At the WC level, α-titanium (No. 194) (+3% shear deformation between [11-20] and [1-100]) shows a calculated band gap of 0.0 eV. Experiment gives unstrained Ti (P63/mmc) a band gap of 0 eV (a metal, no gap).
According to DFT-LDA, tetragonal AgZn2AlSe4 (No. 121) has a calculated band gap of 1.1 eV.
At the HSE06@PBE level, RbBe2BO3F2 (R32) shows a calculated band gap of 7.9 eV. In experiments on RbBe2BO3F2 (R32), the optical gap is 8.18 eV (UV absorption edge).
According to WC, tetragonal CaLa2SnN (No. 123) has a calculated band gap of 0.0 eV.
At the HISS+SOC level, Sr2CN2BrI (Cm) shows a calculated band gap of 5.5 eV.
At the B3LYP level, orthorhombic strontium orthostannate (No. 64) shows a calculated band gap of 5.0 eV. When it is measured, the optical gap is 4.6 eV (roughly, at an unstated temperature, by optical absorption).
According to hybrid DFT (HSE06), MgCdHgZnS4 (Pm) has a calculated band gap of 2.2 eV.
At the optB86b-vdW level, rhombohedral Sn4MgS5 (No. 166) shows a calculated band gap of 0.0 eV.
At the hybrid DFT (HSE06) level, trigonal ordered MgSe0.5S0.5 (No. 156) (2/2 superlattice) shows a calculated band gap of 3.8 eV.
According to hybrid DFT (HSE06), trigonal GaAlBAs3 (No. 156) (+1.5% equibiaxial strain in (0001)) has a calculated band gap of 0.9 eV.
According to PBEsol0, Mg4CdZnO6 (Pm) has a calculated band gap of 3.9 eV.
At the vdW-DF3-opt2 level, Ga2AlN2P (Cm) shows a calculated band gap of 0.4 eV.